First-principles data

According to EAM (force field), Pt2Cu3Au3 [Pm, No. 6] (Pm atomic arrangement with 43% mixed pairs) (remark: without LO-TO splitting) has a highest zone-center phonon of 201 cm-1. According to r2SCAN meta-GGA, PbSiGe2 [Pmm2, No. 25] (keeping the SnSiGe2 lattice) has a mean distance to the nearest neighbour of 2.476 Å and a mean distance from the Pb site to its 4 nearest neighbours of 2.624 Å. According to r2SCAN meta-GGA, Pd2Au5AgHg [P1] has a lattice constant a of 4.072 Å, a lattice constant b of 5.027 Å, a lattice constant c of 8.704 Å, a density of 16.09 g/cm³ and a mean distance to the nearest neighbour of 2.848 Å. According to GAM, Cr5Al2CN2 [R-3m, No. 166] (ferromagnetic) has a density of states within about 0.4 eV of the Fermi level of 0.708 states/eV per atom, a spin polarisation near the Fermi level of 31.59 % and a largest spin moment on one atom of 2.525 μB. According to DFT (PBEsol), Pd2Ni3In2 [C2/m, No. 12] has a volume of 14.1 Å³/atom. At the mBEEF level, CuAu-type copper gallium ditelluride shows a median energy of the optical transitions of 3.183 eV. At the PET-OMat-S (machine-learned potential) level, Cu2HgSiSSe3 [Cm, No. 8] shows a volume of 22.3 Å³/atom. At the rVV10 level, 2H-tantalum(IV) selenide (-1.2% axial strain in the [1-100] direction) shows a volume of 22.9 Å³/atom. As measured, unstrained TaSe2 (P63/mmc) has a volume of 21.58 Å³/atom (diffraction).